Calculated properties

Crystal; Symmetry; Case; observed; Method; Remark; Result
NbCrN; P4/nmm; +4.5% shear strain between [100] and [001]; -; DFT-r2SCAN; -; lowest optical phonon at the zone centre (negative if imaginary) 141.3 cm⁻¹
Sr2OS; R-3m; -; -; DFT-HSE06; -; "density 4.222 g/cm³; mean distance to the nearest neighbour 2.745 Å; lattice constant a 3.939 Å; lattice constant c 19.61 Å; mean distance from the Sr site to its 6 nearest neighbours 2.805 Å"
Mg₃PI₃; Pm; -; -; DFT-PBEsol; -; "lowest optical phonon at the zone centre (negative if imaginary) 26.83 cm⁻¹; mean electronic relative permittivity 4.504; long-wavelength refractive index (mean over directions) 2.122"
InFeB₂O₆; R3̄; [112̄0] axis strained uniaxially by -2%; -; r2SCAN+rVV10; not the ground state; largest spin moment on one atom 4.121 μB
NaAlSbH; P6₃mc; -; -; DFT-r2SCAN; -; lowest optical phonon at the zone centre (negative if imaginary) 42.75 cm⁻¹
Be3Cd3SeTe5; P3m1; -; -; HSE12; -; computed smallest direct gap 1.825 eV
Nb₂Ti₂GeSi; P4mm; -; -; DFT-PBEsol; -; density of states within about 0.2 eV of the Fermi level 0.634 states/eV per atom
AlB₃N₃P; R3m; -; -; DFT-r2SCAN; -; "lattice constant a 2.871 Å; lattice constant c 28.72 Å; density 3.217 g/cm³; mean distance to the nearest neighbour 1.609 Å"
La₂CSe; P6₃/mmc; -; -; PET-OMAD-S (machine-learned potential); -; bulk modulus 81 GPa
W2IrPt; P4/mmm; -; -; DFT (LDA); -; elastic Debye temperature 418.9 K
HfTiAg; P4/nmm; -; -; DFT-PBEsol; without LO-TO splitting; highest zone-center phonon frequency 294 cm⁻¹
RuPt; P-3m1; -; -; MS-B86bl; -; volume 14.3 Å³ per atom
Sn₃SeTe₂; Immm; cell parameters taken from Pb₃SeTe₂; -; DFT-r2SCAN; -; "mean distance to the nearest neighbour 3.165 Å; mean distance from the Sn site to its 6 nearest neighbours 3.211 Å"
TeSbI; P2₁/m; -; TeSbI (phase not stated): optical gap = 1.28 eV (in the basal plane, E perpendicular to c); HSE06+D3(BJ); -; computed band gap 1.31 eV
RbInS₂; R3̄m; -; -; DFT-PBEsol; -; "hole mass (harmonic mean over directions) 0.661 m_e; shear modulus (Hill average) 23.83 GPa; Young's modulus (Hill average) 61.28 GPa; elastic constant C11 80.12 GPa; elastic constant C12 36.29 GPa"
B2 PdIn; -; [111] axis strained uniaxially by +0.75%; -; DFT-PBEsol; -; "density of states within about 0.2 eV of the Fermi level 0.349 states/eV per atom; mean Fermi velocity 9.965 10⁵ m/s; energy relative to the unstrained cell 0.340 meV/atom; uniaxial stress, positive in tension 1.010 GPa"
VCr₃B₈; P6/mmm; -; -; DFT-PBEsol; -; "elastic constant C13 177.1 GPa; elastic constant C33 302.8 GPa; elastic constant C44 193.9 GPa; highest zone-centre vibration of the computed cell 954.8 cm⁻¹; largest spin moment on one atom 0.741 μB; energy of mixing from VB2 and CrB2 in the P6/mmm structure -1.710 meV/atom"
RbTlTeSe₄; Cm; -; -; DFT-r2SCAN; -; lowest optical phonon at the zone centre (negative if imaginary) 26.88 cm⁻¹
TiTa2Ru3; P4/mmm; -; -; DFT-PBEsol; -; bulk modulus 259 GPa
In₂Au₂Ag; P3̄m1; -; -; DFT-r2SCAN; -; "density of states within about 0.2 eV of the Fermi level 0.251 states/eV per atom; Drude plasma energy (mean over directions) 6.299 eV; Drude plasma energy (in the basal plane) 6.523 eV; Drude plasma energy (along c) 5.823 eV; resistivity times mean free path, ρλ (mean over directions) 15.06 10⁻¹⁶ Ω m²; resistivity times mean free path, ρλ (in the basal plane) 14.04 10⁻¹⁶ Ω m²"
CdZnSSe; P3m1; -; -; PET-MAD-S 1.6 (machine-learned potential); -; formation energy -0.85 eV per atom
Y₂PdAg; Fm3̄m; -; -; PET-OMAD-S (machine-learned potential); -; "longitudinal speed of sound in a polycrystal 4.048 km/s; transverse speed of sound in a polycrystal 1.991 km/s; elastic Debye temperature 238.5 K"
scheelite-type scandium orthovanadate; I4₁/a; -; ScVO4 (I41/amd): optical gap = 3.49 eV (77 K, lowest band of the luminescence excitation spectrum); DFT-PBEsol; -; computed band gap 2.35 eV
Cu₂SbNS₈; C2; -; -; HSE06+D3(BJ); without LO-TO splitting; highest zone-center phonon frequency 761 cm⁻¹
Sr₂MnSnO₆; I4/m; (001)-plane biaxial strain: -1.2%; -; PET-OMat-S (machine-learned potential); -; volume 12.4 Å³ per atom
Pb2TeBrCl; C2/m; -; -; MS-B86bl; doubtful: it includes the strain energy of another functional's geometry; formation energy -0.68 eV per atom
HfTi₂Te₃H₆; Cm; -; -; DFT-PBEsol; -; "density of states within about 0.4 eV of the Fermi level 0.258 states/eV per atom; highest zone-centre vibration of the computed cell 1293 cm⁻¹; energy of mixing from HfTeH2 and TiTeH2 in the R3m structure 9.503 meV/atom"
ZrMo2O8; Pmn21; +2% uniaxial strain along [001], other dimensions held; -; DD-RSH-CAM; -; computed smallest direct gap 6.625 eV
TiMoS₄; R3m; [11̄00] axis strained uniaxially by -1.6%; -; rVV10; -; lowest optical phonon at the zone centre (negative if imaginary) 29.59 cm⁻¹
Ba2Sr2Ti2Se7S; P1; -; -; DFT-HSE06; -; formation energy -1.88 eV per atom
Y2Sc2Se3S; Pm; -; -; DFT-PBEsol; -; "longitudinal speed of sound in a polycrystal 5.533 km/s; transverse speed of sound in a polycrystal 3.191 km/s; elastic Debye temperature 383.8 K"
Sc₂Ru₃Sn; P3̄m1; -; -; r2SCAN-L; -; density of states within about 0.2 eV of the Fermi level 0.726 states/eV per atom